DFT (r2SCAN) predicts that a (0001)-oriented surface of HgNiO$_3$ (R$\bar{3}$c) has a surface energy per unit area of 0.78 J/m2. r2SCAN+rVV10 gives a (1 1 $\bar{1}$)-oriented surface of Cu$_7$Ge$_8$S$_{24}$Sb$_5$ (P1) a surface energy per unit area of 0.46 J/m2. r2SCAN+U+rVV10 predicts that Bi2CoSnO6 (C2/c) has a maximum atomic magnetic moment μ$_{max}$ of 2.59 Bohr magnetons, a spontaneous magnetization of 0.00 T and an E(lowest non-FM order) − E(FM) of -6.4 meV per magnetic atom. DFT (r2SCAN) predicts that AlFO$_2$Sr (P1) has a ρ$_{calc}$ of 3.81 g cm⁻³, a signed distance to the hull of all other phases (positive above) of 65 meV/atom and a cohesive energy (E$_{coh}$) of 5.93 eV atom⁻¹. DFT (r2SCAN) gives VO$_2$F (vanadium dioxide fluoride) (P1) a magnetic moment of 0.00 Bohr magnetons per atom. DFT (r2SCAN) predicts that ScNi3H (P63/mmc) has a ρ$_{calc}$ of 7.05 g cm⁻³, a signed distance to the hull of all other phases (positive above) of 1 meV/atom, a cohesive energy (E$_{coh}$) of 4.46 eV atom⁻¹ and a total DOS at the Fermi energy of 0.20 per eV per atom. G0W0 from HSE06 with spin-orbit coupling predicts that SbAs (antimony arsenide) (R$\bar{3}$m) (start: HSE06) has an energy margin of the class assignment at the G0W0 level of 0.52 eV, an E$_{inv}$ (G0W0, negative for inverted bands) of -2.05 eV and a persistent inversion energy in the single-shot GW approximation of -0.52 eV. r2SCAN+rVV10 predicts that GaPdS$_3$ (P2/c) has a magnetic moment of 0.00 Bohr magnetons per atom. DFT (r2SCAN) predicts that Ti2RuO (C2/m) has a volume per atom of 12.6 A^3/atom. DFT (r2SCAN) predicts that B$_9$TaTi$_5$ (Cmcm) has a ρ$_{calc}$ of 6.09 g cm⁻³, a signed distance to the hull of all other phases (positive above) of 1 meV/atom, a cohesive energy (E$_{coh}$) of 6.84 eV atom⁻¹ and a total DOS at the Fermi energy of 0.24 per eV per atom. DFT (r2SCAN) predicts that Ba$_4$CaGe (Cm) has a ρ$_{calc}$ of 3.70 g cm⁻³, a cohesive energy (E$_{coh}$) of 2.60 eV atom⁻¹ and a total DOS at the Fermi energy of 0.45 per eV per atom. r2SCAN+U gives a (1 0 0)-oriented surface of MnO (manganese monoxide) (P4$_2$/mnm) an ionization potential (IP) of 4.42 eV. r2SCAN+rVV10 predicts that RbScO2 (R-3m) has a volume per atom of 14.5 A^3/atom. When RbScO2 (P63/mmc) is measured, the volume is 14.63 Å³/atom (diffraction). DFT (r2SCAN) predicts that InN$_3$Sc$_2$ (I4mm) has a magnetic moment of 0.00 Bohr magnetons per atom. r2SCAN+rVV10 gives ScWAs3 (I4/mmm) a volume per atom of 21.1 A^3/atom. r2SCAN+rVV10 predicts that ZnGa2HfS6 (C2/m) has a ρ$_{calc}$ of 4.41 g cm⁻³, a signed distance to the hull of all other phases (positive above) of 32 meV/atom and a cohesive energy (E$_{coh}$) of 4.42 eV atom⁻¹. r2SCAN with spin-orbit coupling, self-consistent gives C14 Fe$_2$Hf (P6$_3$/mmc) a magnetic anisotropy constant K (r²SCAN, self-consistent) of -0.51 MJ/m³ and a magnetocrystalline anisotropy energy per magnetic site in r2SCAN with self-consistent spin-orbit coupling of -0.070 meV. r2SCAN+U+rVV10 predicts that CoRh2F12 (R-3) has a volume per atom of 12.2 A^3/atom. r2SCAN+rVV10 predicts that CrRuTe3 (Pmn21) (remark: the magnetic order is undecided) has a maximum atomic magnetic moment μ$_{max}$ of 3.83 Bohr magnetons, a spontaneous magnetization of 0.40 T and a magnitude of the spin polarization at the Fermi level of 86 %. G0W0 with spin-orbit coupling gives AsSe$_2$ (C2) a computed electronic band gap of 1.86 eV. r2SCAN+rVV10 predicts that Au$_2$SiTe$_3$ (P2$_1$/c) (without spin polarization) has a volume per atom of 27.4 A^3/atom. DFT (r2SCAN) gives Cr2SnGe (P-3m1) a maximum atomic magnetic moment μ$_{max}$ of 3.05 Bohr magnetons, a spontaneous magnetization of 0.00 T and a magnitude of the spin polarization at the Fermi level of 0.00 %. hybrid DFT (HSE06) predicts that antifluorite dicalcium germanide has a computed smallest direct gap of 1.08 eV. r2SCAN+rVV10 predicts that Al$_2$CO$_5$ (Pca2$_1$) has a magnetic moment of 0.00 Bohr magnetons per atom. hybrid DFT (HSE06) gives Ba$_2$P$_2$Zn (Ibam) a computed electronic band gap of 1.26 eV. r2SCAN+U predicts that F$_9$Fe$_2$Sc (P$\bar{3}$m1) has a volume per atom of 15.0 A^3/atom. r2SCAN+U+rVV10 gives BrFe$_3$O$_7$Sb$_2$ (R3m) a formation enthalpy of -1.41 eV atom⁻¹. DFT (r2SCAN) gives chalcopyrite-type LiN$_2$P a volume per atom of 9.3 A^3/atom. Experiment gives LiN2P (I-42d) a volume of 9.31 Å³/atom (diffraction). r2SCAN+rVV10 predicts that F$_8$SbV (P2$_1$/c) has a magnetic moment of 0.00 Bohr magnetons per atom. r2SCAN+rVV10 predicts that a (1 0 0)-oriented surface of ClSV (F$\bar{4}$3m) has a surface energy per unit area of 0.48 J/m2. DFT (r2SCAN) gives CNb$_6$ (C2/m) a formation enthalpy of -0.14 eV atom⁻¹. DFT (r2SCAN) predicts that O$_5$Sc$_2$Zr (P$\bar{1}$) has a volume per atom of 11.8 A^3/atom.